- Mg5PtZn4 (space group No. 123): DFT (r2SCAN) volume 16.9 Å³/atom
- CaNbPd6 (space group P4/mmm): DFT (r2SCAN) volume 16.1 Å³/atom
- C10H12As2Cl4O2S2 (space group P21/c): r2SCAN+rVV10 volume 12.9 Å³/atom
- Tl3ErBi2S6 (space group No. 12): r2SCAN+rVV10 volume 26.3 Å³/atom
- Cu2AgAl2 (space group P4/mbm): DFT (r2SCAN) volume 14.2 Å³/atom
- CsKNaCl3 (space group No. 11): r2SCAN+rVV10 volume 31.0 Å³/atom
- MnTi2Se4 (space group No. 12): DFT (r2SCAN) volume 20.5 Å³/atom
- (C6H10O4N2)Cl2 (space group P-1): r2SCAN+rVV10 volume 9.3 Å³/atom; vs measured: volume = 9.84 Å³/atom (296 K, diffraction)
- C8H16 (space group P21/c): r2SCAN+rVV10 volume 7.3 Å³/atom; vs measured: volume = 7.93 Å³/atom (150 K, diffraction)
- C22H26Cd2N8O18 (space group No. 2): r2SCAN+rVV10 volume 9.8 Å³/atom
- Cs2HgTe2 (space group No. 139): r2SCAN+rVV10 volume 54.7 Å³/atom
- Na2SrU2O7 (space group No. 139): r2SCAN+U volume 15.7 Å³/atom
- Rb2NdBiS4 (space group No. 10): r2SCAN+rVV10 volume 28.7 Å³/atom
- Cr2Pd9Sb (space group P4/mmm): DFT (r2SCAN) volume 15.2 Å³/atom
- Cs2Ag2PbBr6 (space group No. 12): r2SCAN+rVV10 volume 36.5 Å³/atom
- CuAsO2 (space group No. 5): DFT (r2SCAN) volume 14.7 Å³/atom